Calculated properties

At the PBEsol+SOC level, Li2PtSc (P4/mmm, #123) (under an applied pressure of 10 GPa) shows an electronic DOS in a window of about ±0.2 eV centered on the Fermi energy of 0.597 states/eV per atom. According to DFT-r2SCAN, Sr2SiO4 (I4/mmm, #139) has a static dielectric constant κ of 17.4. At the DFT-PBEsol level, LiIBr2 (P63/mmc, #194) (-1% uniaxial deformation along [1-100]) shows a mean atomic volume of 30.1 Å³ per atom. At the DFT-r2SCAN level, Na4KBr5 (R-3m, #166) shows a formation energy per atom of -1.92 eV atom⁻¹. At the DFT-r2SCAN level, hexagonal Gd2O3 (P-3m1) (+1.12% shear strain between [1-100] and [0001]) (remark: without LO-TO splitting) shows a highest phonon wavenumber at q = 0 (without LO–TO splitting) of 476 cm⁻¹. As measured, unstrained Gd2O3 (Ia-3) has a highest zone-centre phonon of 569 cm⁻¹ (powder, Raman). According to mTASK, C6N6O3 (P63/m, #176) (under an applied pressure of 2 GPa) has a calculated minimum direct band gap of 3.114 eV. At the MACE-MPA-0 (machine-learned potential) level, Ag2MgSiSSe3 (Cm, #8) shows a mean atomic volume of 25.1 Å³ per atom. At the DFT-PBEsol level, CaSrGe (F-43m, #216) shows a formation energy per atom of -0.56 eV atom⁻¹. According to HISS+SOC, Al8CoTi2 (P4/mmm, #123) (lattice fixed to that of Zr2CoAl8) has a calculated band gap E_g of 0.00 eV. According to DFT-r2SCAN, Cu5S4Te (R3m) has an electronic DOS in a window of about ±0.2 eV centered on the Fermi energy of 0.776 states/eV per atom. According to HSEsol, Tl2LiNa2Br5 (C2/m, #12) (remark: doubtful: the cell and its end members may not have kept one structure) has a mixing energy relative to Na3Tl2Br5 and Li3Tl2Br5 in the C2/m structure of 20.36 meV per atom. At the DFT-PBEsol level, PbTiO3 (P21/m) (-1.5% biaxial strain in the (100) plane) (remark: without LO-TO splitting) shows a highest phonon wavenumber at q = 0 (without LO–TO splitting) of 803 cm⁻¹. Experiment gives unstrained PbTiO3 (tetragonal, P4mm) a highest zone-centre phonon of 794 cm⁻¹ (single crystal, A1(LO3) mode, Raman). According to DFT-HSE06, Ni2Nb (Fd-3m, #227) (remark: without LO-TO splitting) has a highest phonon wavenumber at q = 0 (without LO–TO splitting) of 385 cm⁻¹. According to r²SCAN-L, Ba2PdCuP2 (P-6m2) has a mean atomic volume of 24.0 Å³ per atom. According to DFT-r2SCAN, RhLaSiN (P4/nmm, #129) has an electrical resistivity at 300 K of 39.5 μΩ cm. At the SOGGA level, Ru3MoTaTi (P3m1, #156) shows a formation energy per atom of -0.22 eV atom⁻¹. According to DFT-PBEsol, GaAgCl3Br (P1, #1) has a lowest zone-centre optic mode frequency (negative when imaginary) of 25.87 cm⁻¹, a relative permittivity ε_r (electronic contribution, averaged over directions) of 3.138 and a mean long-wavelength refractive index of 1.772. According to DFT-HSE06, Al4NiLaGe2 (R-3m, #166) (remark: without LO-TO splitting) has a highest phonon wavenumber at q = 0 (without LO–TO splitting) of 330 cm⁻¹. At the r²SCAN-L level, AlMo2NbC2 (P63/mmc, #194) shows an electronic DOS in a window of about ±0.4 eV centered on the Fermi energy of 0.536 states/eV per atom. At the AM05 level, Mg3BN3 (P4/mmm, #123) shows a formation energy per atom of -0.78 eV atom⁻¹. According to DFT-r2SCAN, HgMg4O5 (I4/m, #87) (remark: doubtful) has a hole conductivity effective mass (directional harmonic mean) of 1.834 m_0. According to PET-OMAD-S (machine-learned potential), NbTa2Hf3C6 (P-3m1, #164) has a mean atomic volume of 11.5 Å³ per atom. At the TPSSh level, Zn7HgS6Te2 (P3m1, #156) ((0001) biaxial strain, ε = +1%) shows a calculated band gap E_g of 0.86 eV. At the BEEF-vdW level, Nb2ScSi (P4/mmm, #123) shows an electronic DOS in a window of about ±0.2 eV centered on the Fermi energy of 0.844 states/eV per atom. At the N12-SX level, SrGa4O7 (C2/c) (-0.8% uniaxial strain along [001]) shows a calculated minimum direct band gap of 4.588 eV. At the DFT-r2SCAN level, Zn4Cu6VTa (I4/mmm, #139) (under an applied pressure of 10 GPa) shows a mean atomic volume of 12.1 Å³ per atom. At the vdW-DF3-opt2 level, SiO2 (Ibam) shows a calculated band gap E_g of 5.55 eV. Experiment gives SiO2 (amorphous, fused silica) a band gap of 9.0 eV (298 K). According to SG4, TiIrCoGe (I-4m2) (-1% uniaxial strain along [001]) (remark: without LO-TO splitting) has a highest phonon wavenumber at q = 0 (without LO–TO splitting) of 296 cm⁻¹. According to rSCAN, TaSe2 (R-3m, #166) (-1.5% uniaxial deformation along [11-20]) has an electronic DOS in a window of about ±0.2 eV centered on the Fermi energy of 0.515 states/eV per atom and a ⟨v_F⟩ of 5.201 10⁵ m/s. According to DFT-HSE06, PbZrBa2O6 (I4/m, #87) has a calculated minimum direct band gap of 3.745 eV. At the vdW-DF-C09 level, Mn2VNb (Fm-3m, #225) shows an electronic DOS in a window of about ±0.2 eV centered on the Fermi energy of 0.387 states/eV per atom. At the GFN1-xTB (tight binding) level, GaCu8 (I4/mmm, #139) shows a mean atomic volume of 14.5 Å³ per atom.